We ran DFT-PBE on ordered Ta0.25Nb0.75C (space group P-6m2) and found that its lattice constant a is 3.703 Å, its lattice constant c is 8.870 Å, its density is 8.003 g/cm³ and its mean distance to the nearest neighbour is 2.138 Å.

When AuAg (space group P6_3/mmc) is calculated with vdW-DF (remark: doubtful: it includes the strain energy of another functional's geometry), the formation energy is 0.29 eV/atom. Measurements on Ag0.5Au0.5 (alloy, Fm-3m) find a formation enthalpy of -0.0412 eV/atom (solid solution).

We ran DFT-PBE on TiOHCl (space group Pmm2) and found that its density of states within about 0.2 eV of the Fermi level is 0.329 states/eV per atom, its mean Fermi velocity is 2.439 10⁵ m/s, its spin polarisation near the Fermi level is 12.97 % and its largest spin moment on one atom is 0.972 μB.

We ran MS2 on CuPt-ordered In2AsSb (space group R3m) (remark: doubtful: it includes the strain energy of another functional's geometry) and found that its formation energy is -0.13 eV/atom.

We ran rev-vdW-DF2 on CaGeCl4 (space group P4/nmm) and found that its volume is 24.0 Å³/atom.

We ran DFT-PBEsol on GeTiO4 (space group Cmmm) (on the lattice of GeSiO4) and found that its lowest optical phonon at the zone centre (negative if imaginary) is -127.1 cm⁻¹, its mean electronic relative permittivity is 5.583 and its long-wavelength refractive index (mean over directions) is 2.363.

When Ga4P3Sb (space group Amm2) (+0.5% uniaxial strain along [100]) is calculated with RPBE, the energy relative to the unstrained cell is 0.197 meV/atom and the uniaxial stress, positive in tension is 0.504 GPa.

We ran PBE+D3(BJ) on Al4N3As (space group P3m1) (remark: doubtful: the cells may differ in a second way, such as a distortion that only some of them made, so their differences needn't come from the stated change) and found that its density of states within about 0.4 eV of the Fermi level is 0.164 states/eV per atom.

When Sc3InAl4N8 (space group R-3m) is calculated with PET-MAD-S 1.6+D3(BJ) (machine-learned potential), the formation energy is -1.57 eV/atom.

When GdAuIn (space group P-62m) (+3% shear strain between [11-20] and [0001]) is calculated with DFT-PBE, the computed band gap is 0.00 eV.

We ran DFT-PBE on SrNi2As2 (space group I4/mmm) and found that its volume is 18.4 Å³/atom.

When ordered In0.5Al0.5N (space group R3m) is calculated with DFT-PBEsol, the hole mass (harmonic mean over directions) is 0.333 m_e.

We ran HSE03 on KGaF4 (space group I-4m2) and found that its computed smallest direct gap is 7.202 eV.

We ran DFT-PBEsol on LiNbSe3 (space group R-3c) (at 1 GPa) and found that its volume is 21.7 Å³/atom.

We ran PET-MAD-S 1.6 (machine-learned potential) on HfWTi2Si4 (space group Pm) (+3% biaxial strain in the (001) plane) and found that its volume is 15.5 Å³/atom.

We ran RPBE on inverse trirutile Cr2WO6 (space group P42/mnm) (spins ferromagnetic) and found that its magnetic moment is 0.67 μB/atom.

When InS (space group R3m) is calculated with HSEsol, the computed band gap is 1.36 eV. As measured, InS (Pnnm) has a band gap of 1.9 eV (single crystal, 300 K, optical measurements).

We ran PET-MAD-S 1.6 (machine-learned potential) on Zr3NbN4 (space group Cmmm) (+3.38% shear strain between [001] and [010]) and found that its lowest optical phonon at the zone centre (negative if imaginary) is -68.22 cm⁻¹.

We ran DFT (LDA) on Ga2AlN3 (space group P3m1) and found that its hole mass (harmonic mean over directions) is 0.625 m_e.

When ordered Sn0.25Si0.25Ge0.5 (space group P3m1) (-1.6% biaxial strain in the (0001) plane) is calculated with GFN1-xTB (tight binding), the energy relative to the unstrained cell is 5.044 meV/atom and the mean in-plane stress, positive in tension is -1.927 GPa.

When TaVS5 (space group Amm2) (on the lattice of TaNbS5) is calculated with DFT-PBEsol, the magnetic moment is 0.08 μB/atom.

We ran DFT-PBEsol on SnSeO4 (space group C2/c) (remark: doubtful) and found that its electron effective mass is 0.71 m_e.

When SnGeSe2 (space group P21/m) is calculated with DFT (LDA) (remark: doubtful), the electron effective mass is 0.19 m_e.

We ran DFT-PBEsol on ZrSi2C2Sn (space group Imm2) (on the lattice of GeSi2C2Sn) and found that its density of states within about 0.2 eV of the Fermi level is 0.586 states/eV per atom.

We ran PBE+D4 on Sb2OS2 (space group P4/nmm) and found that its volume is 20.1 Å³/atom. As measured, Sb2OS2 (P-1) has a volume of 22.01 Å³/atom (diffraction).

When ordered Sc0.25In0.75N (space group Cm) is calculated with DFT-PBE, the electron effective mass is 0.13 m_e.

When ordered W0.75Mo0.25Si2 (space group C2/m) is calculated with DFT-PBE, the density of states within about 0.4 eV of the Fermi level is 0.137 states/eV per atom.

We ran DFT-PBEsol on wurtzite CdSe (space group P6_3mc) (+1.5% biaxial strain in the (0001) plane, other dimensions held) (remark: without LO-TO splitting) and found that its highest zone-center phonon is 178 cm-1.

We ran DFT-PBE on Se (space group P3121) and found that its electron effective mass is 0.09 m_e.

When IrCu (space group C2/m) is calculated with PW91, the density of states within about 0.2 eV of the Fermi level is 1.275 states/eV per atom.

When TiSi2C3 (space group I-4m2) is calculated with DFT-r2SCAN, the computed smallest direct gap is 1.119 eV.

When KVOS (space group Pmm2) is calculated with DFT-r2SCAN, the computed band gap is 0.00 eV.